formula & space group & case & method & remark & result & experiment \\
\hline
AuCrTe2 & P-3m1 & +1% biaxial strain in the (11-20) plane & PET-OMat-S (machine-learned potential) & - & E(ε) − E(0) 1.029 meV/atom; direction-averaged in-plane stress σ_ip (positive for tension) 0.697 GPa & - \\
rock salt ZrN & Fm-3m & at p = 6 GPa & DFT-PBEsol & - & volume 11.5 Å3/atom & ZrN (Fm-3m) at ambient pressure: volume = 11.99 Å³/atom (diffraction) \\
rhombohedral InBPSb & R3m & - & PET-OMat-S+D3(BJ) (machine-learned potential) & - & bulk modulus B 72 GPa & - \\
In2S3 & Cc & - & DFT-PBE & - & theoretical density 3.856 g/cc; mean nearest-neighbour distance 2.463 Å; lattice parameter a 12.19 Å; unit-cell edge length b 7.047 Å; cell length c 7.666 Å; lattice parameter β (conventional cell) 121.5 deg & In2S3 (β, I41/amd): density = 4.63 g/cm³ (300 K) \\
monoclinic LaLuY2O6 & Pm & -2% strain applied along the [010] axis & DFT-r2SCAN & - & E(ε) − E(0) 1.428 meV/atom; uniaxial stress (tension positive) -1.668 GPa & - \\
hexagonal Al2SeS & P-6m2 & +2.25% (0001) biaxial strain, out-of-plane dimension fixed & MACE-MPA-0+D3(BJ) (machine-learned potential) & - & E(ε) − E(0) 8.852 meV/atom; direction-averaged in-plane stress σ_ip (positive for tension) 2.517 GPa & - \\
3C-SiC & F-43m & +1.5% biaxial strain parallel to (110) & PBEsol0 & - & computed band gap 2.81 eV & unstrained SiC (β (cubic, diamond-type), F-43m): band gap = 2.2 eV \\
Sn2GeSi & P-4m2 & at 6 GPa & DFT (LDA) & without LO-TO splitting & highest phonon wavenumber at q = 0 (without LO–TO splitting) 380 1/cm & - \\
hexagonal ZnTe & P6_3mc & wurtzite starting geometry & SevenNet-l3i5 (machine-learned potential) & - & volume 29.7 Å3/atom & volume = 27.59 Å³/atom (diffraction) \\
t-HfO2 & - & -0.8% strain applied along the [100] axis & B3LYP & - & computed band gap 6.61 eV & unstrained HfO2 (phase not stated): band gap = 5.6 eV \\
cubic Co & Fm-3m & - & DFT-r2SCAN & - & net magnetization 1.85 Bohr magnetons per atom & saturation moment per atom = 1.74 μB (fcc, saturation magnetization) \\
monoclinic Pt2Ni6GeSi7 & Pm & at p = 5 GPa & DFT-PBE & - & lattice parameter a 5.276 Å; unit-cell edge length b 3.402 Å; cell length c 11.46 Å; theoretical density 8.169 g/cc; mean nearest-neighbour distance 2.310 Å; shortest center-to-vertex distance in the Ni coordination polyhedron 2.226 Å & - \\
monoclinic Au4Ag & C2/m & +0.5% strain applied along the [010] axis & PET-OMAD-S (machine-learned potential) & - & E(ε) − E(0) 0.117 meV/atom; uniaxial stress (tension positive) 0.413 GPa & - \\
α-V2O5 & - & - & B3LYP & - & computed band gap 3.52 eV & optical gap = 2.08 eV (orthorhombic Pmmn, powder, 300 K, UV-vis diffuse reflectance) \\
monoclinic Ga4P2AsSb & Cm & - & PET-MAD-S 1.6 (machine-learned potential) & - & ΔE_f -0.38 eV atom⁻¹ & - \\
monoclinic CoPt2NiSi4 & Pm & +4.5% biaxial strain parallel to (001) & PET-OMat-S (machine-learned potential) & - & volume 14.2 Å3/atom & - \\
orthorhombic V3Ru2Rh3 & Pbam & - & DFT-PBE & - & volume 13.8 Å3/atom & - \\
SnGe2Si3N8 & Pm & - & DFT-r2SCAN & - & lattice parameter a 7.869 Å; unit-cell edge length b 3.046 Å; cell length c 7.974 Å; theoretical density 4.561 g/cc; mean nearest-neighbour distance 1.772 Å; lattice parameter β (conventional cell) 118.7 deg & - \\
monoclinic Hf2Zr3TiN6 & Cm & - & DFT-PBEsol & - & shortest center-to-vertex distance in the N coordination polyhedron 2.184 Å; largest N–ligand distance in the first coordination shell 2.314 Å & - \\
monoclinic As4Sb2STe8 & C2/m & - & PET-MAD-S 1.6 (machine-learned potential) & doubtful: it includes the strain energy of another functional's geometry & ΔE_f -0.02 eV atom⁻¹ & - \\
hexagonal TiC & P-6m2 & - & DFT (LDA) & - & ΔE_f -0.21 eV atom⁻¹ & TiC (Fm-3m): formation enthalpy = -0.9561 eV/atom (298 K) \\
monoclinic Mg6ZnO7 & C2/m & +1% biaxial strain parallel to (100) & DFT-PBEsol & - & CBM effective mass 0.33 m0 & - \\
cubic NaTaO3 & - & +3% biaxial strain parallel to (001) & GW (G0W0@PBE) & - & computed band gap 3.32 eV & unstrained NaTaO3 (phase not stated): band gap = 4.0 eV (powder, NiO-loaded photocatalyst) \\
rhombohedral LaSbFe2O6 & R3 & - & DFT-PBE & - & net magnetization 0.60 Bohr magnetons per atom & - \\